MgZrF6 (P4/mmm) was studied in DFT (r2SCAN), where its mean atomic volume equals 16.7 A^3/atom.
Within DFT (PBEsol), tetragonal magnesium lanthanum silicide Mg2LaSi2 (P4/mmm) is found to have a mean atomic volume of 21.1 A^3/atom.
TlCrIO6 (C2) (spins parallel) was studied in DFT (r2SCAN), where its mean atomic volume equals 15.4 A^3/atom.
monoclinic cesium potassium rubidium telluride Cs2KRbTe6 (Cm) was studied in PET-OMAD-S (machine-learned potential), where its mean atomic volume equals 40.3 A^3/atom.
Within DFT (r2SCAN), monoclinic Al2B4PAs5 (Cm) is found to have a mean atomic volume of 16.1 A^3/atom.
rhombohedral magnesium cadmium zinc oxide MgCdZn5O7 (R3m) (at a pressure of 7.5 GPa) was studied in DFT (PBEsol), where its mean atomic volume equals 11.8 A^3/atom.
Within DFT (PBEsol), tetragonal intermetallic YAu2Sn2 (P4/nmm) is found to have a mean atomic volume of 23.0 A^3/atom.
Within DFT (PBEsol), trigonal tantalum nickel phosphide TaNi2P2 (P-3m1) is found to have a mean atomic volume of 13.2 A^3/atom.
Ga7AlTeSe7 (P3m1) was studied in MACE-MPA-0+D3(BJ) (machine-learned potential), where its mean atomic volume equals 25.2 A^3/atom.
hexagonal cesium rubidium sodium arsenide CsRbNaAs (P6_3mc) (at a pressure of 4 GPa) was studied in DFT (PBEsol), where its mean atomic volume equals 30.5 A^3/atom.
Ge2Ga2Te5 (P-3m1) was studied in r²SCAN+rVV10, where its mean atomic volume equals 26.9 A^3/atom.
Within MACE-MPA-0 (machine-learned potential), rhombohedral Sc8Ge4P (R-3m) (at a pressure of 5 GPa) is found to have a mean atomic volume of 20.0 A^3/atom.
trigonal intermetallic V5Mo (P-3m1) was studied in r²SCAN+SOC, where its mean atomic volume equals 13.6 A^3/atom.
Within HSE06+D3, monoclinic C5FeO5 (C2/c) ((001)-plane biaxial strain: -1%) is found to have a mean atomic volume of 15.8 A^3/atom. Experiment gives unstrained C5FeO5 (C2/c) a volume of 16.01 Å³/atom (diffraction).
hexagonal intermetallic TiMoCo6 (P-6m2) (at a pressure of 16 GPa) was studied in DFT (r2SCAN), where its mean atomic volume equals 10.6 A^3/atom.
tetragonal barium bismuth tantalum oxide BaBi2Ta2O9 (I4/mmm) was studied in SevenNet-l3i5 (machine-learned potential), where its mean atomic volume equals 14.2 A^3/atom. Measurements on BaBi2Ta2O9 (I4/mmm) find a volume of 14.09 Å³/atom (diffraction).
tetragonal intermetallic FeCo2Al3 (I4/mmm) (I4/mmm chemical order, 56% hetero-pairs) was studied in DFT (LDA), where its mean atomic volume equals 11.0 A^3/atom.
Cd7Se3Te4 (R3m) was studied in SevenNet-0 (machine-learned potential), where its mean atomic volume equals 33.6 A^3/atom.
monoclinic magnesium cadmium tin oxide MgCdSn4O6 (Pm) ((001)-plane biaxial strain: +2%) was studied in MACE-MPA-0+D3(BJ) (machine-learned potential), where its mean atomic volume equals 17.7 A^3/atom.
tetragonal potassium oxide K2O (P4_2/mnm) was studied in DFT (r2SCAN), where its mean atomic volume equals 25.7 A^3/atom. In the lab, K2O (Fm-3m) shows a volume of 22.22 Å³/atom (diffraction).
orthorhombic HgCd3S2Te2 (Pmm2) was studied in DFT (r2SCAN), where its mean atomic volume equals 30.2 A^3/atom.
Hf2ZrSiO8 (P-42m) was studied in mBEEF, where its mean atomic volume equals 10.4 A^3/atom.
C2H6N4Se2 (P21/c) (+1% biaxial strain in the (001) plane) was studied in HSE06+D3(BJ), where its mean atomic volume equals 11.3 A^3/atom.
Within DFT (LDA), hexagonal tantalum tungsten nitride TaWN2 (P-6m2) ((0001)-plane biaxial strain: -1.2%) is found to have a mean atomic volume of 10.0 A^3/atom.
monoclinic potassium lutetium niobium oxide KLu2NbO6 (P2_1/c) was studied in DFT (PBEsol), where its mean atomic volume equals 13.7 A^3/atom.
orthorhombic Sc5Sb4S (Immm) was studied in MACE-MPA-0 (machine-learned potential), where its mean atomic volume equals 24.1 A^3/atom.
Within PBE0, SrPb2As2 (P-3m1) is found to have a mean atomic volume of 31.1 A^3/atom.
monoclinic Mo2Ta4ZrHfC6 (Pm) was studied in DFT (PBEsol), where its mean atomic volume equals 12.2 A^3/atom.
Within DFT (r2SCAN), Ba2CuO2F (R-3m) is found to have a mean atomic volume of 21.5 A^3/atom.
Within SCAN, SrCaRu2O6 (P4/mmm) (remark: doubtful: the run may have ended in a false, metastable or unconverged electronic or spin state) is found to have a mean atomic volume of 11.9 A^3/atom.
orthorhombic SnPb3S2Se2 (Pmm2) was studied in DFT (r2SCAN), where its mean atomic volume equals 27.8 A^3/atom.
orthorhombic Cu4CaSbAs (Cmmm) (at a pressure of 12 GPa) was studied in DFT (r2SCAN), where its mean atomic volume equals 15.2 A^3/atom.